Calculated properties

[hybrid DFT (HSE06)] trigonal Zr3NbAl2C2 in P3m1, No. 156: frequency of the lowest Γ-point optical mode (negative values denote imaginary frequencies) = 75.62 cm⁻¹
[revTPSS] tetragonal Cs2IrCl4IBr in I4mm, No. 107: mean density of states in a window of roughly ±0.2 eV centred on EF = 0.773 states/eV per atom, spin polarization near the Fermi level = -81.21 %
[PET-MAD-S 1.6 (machine-learned potential)] NbZn2Sn in P4/mmm: frequency of the lowest Γ-point optical mode (negative values denote imaginary frequencies) = 115.4 cm⁻¹
[r2SCAN+rVV10] monoclinic Mo4SeTe7 in Pm, No. 6 (remark: doubtful): conduction-band effective mass = 0.65 m₀
[DFT (r2SCAN)] cubic MnFeSi2 in Fm-3m, No. 225: V/N = 10.5 A^3/atom
[DFT (PBEsol)] monoclinic SnHgSe2 in Cm, No. 8: mean density of states in a window of roughly ±0.2 eV centred on EF = 0.224 states/eV per atom, mean Fermi speed = 5.422 10⁵ m/s
[PET-OMat-S (machine-learned potential)] orthorhombic OsCo5Ga6 in Immm, No. 71: K0 = 178 GPa
[PET-OMat-S (machine-learned potential)] Li3Y3AgCuZn in P-6: V/N = 21.4 A^3/atom
[DFT (r2SCAN)] orthorhombic LiGe2As3 in Imm2, No. 44: mean density of states in a window of roughly ±0.2 eV centred on EF = 0.049 states/eV per atom
[DFT (r2SCAN)] trigonal Nb4Al3Mo2 in P-3m1, No. 164: theoretical density = 7.164 g/cm^3, nearest-neighbor distance averaged over all atoms = 2.750 angstrom, lattice parameter along the a axis = 4.549 angstrom, length of lattice vector c = 8.334 angstrom, average Al-site bond length (first coordination sphere) = 2.930 angstrom
[DFT (LDA)] L10 FeNi in P4/mmm, No. 123: magnetic moment per atom = 1.45 μB per atom; vs measured: Fe0.5Ni0.5 (alloy, Fm-3m): saturation moment per atom 1.69 μB (experimental value quoted from Swartzendruber et al.)
[r2SCAN+rVV10] LaScAl2O6 in P4/mmm, at 3 GPa: theoretical electronic band gap = 2.41 eV
[PET-OMAD-S (machine-learned potential)] hexagonal IrGe in P6_3/mmc, No. 194: V/N = 16.0 A^3/atom; vs measured: IrGe (Pnma): volume 15.37 Å³/atom (diffraction)
[PET-MAD-S 1.6 (machine-learned potential)] tetragonal Rb2NaZnF6 in I4/mmm, No. 139, constrained to the K2NaZnF6 lattice: K0 = 62 GPa
[mBEEF] Fe10InSn in C2/m (remark: doubtful: it includes the strain energy of another functional's geometry): E_f = 0.00 eV/atom
[DFT (PBEsol)] CdSn2HgSe4 in P2/m: theoretical density = 7.371 g/cm^3, nearest-neighbor distance averaged over all atoms = 2.867 angstrom, lattice parameter along the a axis = 7.022 angstrom, unit-cell edge length b = 4.120 angstrom, length of lattice vector c = 7.189 angstrom, ∠(a, c) of the conventional cell = 110.2 deg
[PET-OMat-S (machine-learned potential)] rhombohedral Rh2Pt3Cu2 in R3m, No. 160: frequency of the lowest Γ-point optical mode (negative values denote imaginary frequencies) = 37.12 cm⁻¹
[DFT (PBEsol)] cubic TiCo7 in Fm-3m, No. 225, under biaxial strain of -0.75% in the (001) plane: theoretical density = 8.970 g/cm^3, nearest-neighbor distance averaged over all atoms = 2.456 angstrom, distance from titanium to the closest atom in its first coordination shell = 2.456 angstrom, d_max from Ti to its first coordination shell = 2.477 angstrom, out-of-plane strain ε⊥ for the (001) orientation = 0.901 %
[r2SCAN+D3(BJ)] trigonal Hf4SnS3Se7 in P3m1, No. 156, under uniaxial strain of -1.6% in the [1-100] direction: strain energy = 2.563 meV/atom, axial stress under uniaxial loading (tensile positive) = -2.039 GPa
[DFT (LDA)] thortveitite-type Sc2Ge2O7 in C2/m, at 9 GPa: theoretical electronic band gap = 4.63 eV
[DFT (r2SCAN)] rhombohedral ZnMoF6 in R-3, No. 148: theoretical electronic band gap = 0.58 eV
[DFT (r2SCAN)] hexagonal Hf4AuCuC2 in P-6m2, No. 187: V/N = 15.8 A^3/atom
[MACE-MPA-0 (machine-learned potential)] K2Mg2SbBi in Pmma: V/N = 33.7 A^3/atom
[PET-MAD-S 1.6+D3(BJ) (machine-learned potential)] tetragonal Ag5FI4 in I4/mmm, No. 139 (remark: without LO-TO splitting): maximum zone-center phonon frequency (no LO-TO splitting) = 199 cm⁻¹